Computed values

According to DFT-PBEsol, ZrGeO4 (zirconium germanate) in R-3m has an average volume per atom of 25.6 A^3/atom. As measured, ZrGeO4 (I41/a) has a volume of 10.41 Å³/atom (diffraction).
According to DFT-PBEsol, MoW2S9 in Cmmm (at p = 3 GPa) has an average volume per atom of 26.2 A^3/atom.
At the rVV10 level, AgInPCl in P-6m2 (at p = 6 GPa) shows an average volume per atom of 23.9 A^3/atom.
At the AM05 level, inverse perovskite Sc3InC shows an average volume per atom of 18.3 A^3/atom.
At the WC level, L12 Fe3Ni shows an average volume per atom of 10.7 A^3/atom.
According to DFT-PBEsol, Cr3Ru3P2 in Pm ((010) in-plane biaxial strain of +2%) has an average volume per atom of 12.6 A^3/atom.
According to SevenNet-0 (machine-learned potential), MoSiC2 in P-4m2 has an average volume per atom of 11.6 A^3/atom.
At the PET-MAD-S 1.6 (machine-learned potential) level, Rb3TaO8 in I-42m (-1.2% uniaxial strain along [100]) shows an average volume per atom of 16.6 A^3/atom. Measurements on unstrained Rb3TaO8 (I-42m) find a volume of 16.76 Å³/atom (diffraction).
According to DFT-PBEsol, Ir7Pt in Cmmm ((010) in-plane biaxial strain of -2.4%) has an average volume per atom of 13.8 A^3/atom.
At the PET-OMAD-S+D3(BJ) (machine-learned potential) level, GeSi5N8 in Pm (-1% biaxial strain in the (001) plane) shows an average volume per atom of 10.5 A^3/atom.
At the PET-OMat-S (machine-learned potential) level, MgS (magnesium sulphide) in P63mc shows an average volume per atom of 23.1 A^3/atom. In experiments on MgS (Fm-3m), the volume is 17.61 Å³/atom (diffraction).
According to DFT (LDA), ordered W0.5Mo0.5Se2 in P-6m2 has an average volume per atom of 19.4 A^3/atom.
At the DFT-PBE level, Ca5As3H in P63/mcm ((0001) in-plane biaxial strain of +2%) shows an average volume per atom of 23.8 A^3/atom.
According to DFT-PBEsol, Ca3Cu2FeO6 in P4/mmm ((001) in-plane biaxial strain of +1.5%) has an average volume per atom of 11.9 A^3/atom.
According to DFT-r2SCAN, HfZrNbN3 in I4mm has an average volume per atom of 11.5 A^3/atom.
According to r2SCAN+SOC, MgSnSiO5 in Amm2 (+1.6% uniaxial strain along [001]) has an average volume per atom of 11.1 A^3/atom.
At the PBEsol+D3 level, Al (aluminum) shows an average volume per atom of 15.9 A^3/atom. In the lab, it shows a volume of 16.60 Å³/atom (diffraction).
At the DFT-PBEsol level, Cd7Pb in P4/mmm shows an average volume per atom of 22.4 A^3/atom.
According to DFT-PBEsol, ThZn2 in P6/mmm has an average volume per atom of 20.7 A^3/atom. In the lab, it shows a volume of 21.23 Å³/atom (diffraction).
At the MACE-MPA-0 (machine-learned potential) level, Mg4Zn3O7 in R-3m shows an average volume per atom of 9.9 A^3/atom.
According to DFT-PBEsol, ordered In0.5Ga1.5NAs in Pm ((001) in-plane biaxial strain of +2.25%) has an average volume per atom of 17.9 A^3/atom.
At the DFT-r2SCAN level, face-centered cubic cobalt shows an average volume per atom of 10.9 A^3/atom. Measurements on it find a volume of 11.13 Å³/atom (diffraction).
At the DFT (LDA) level, W2Mo in Cmme shows an average volume per atom of 15.4 A^3/atom.
At the MACE-MPA-0 (machine-learned potential) level, ZrSiGe2O8 in P-1 shows an average volume per atom of 10.1 A^3/atom.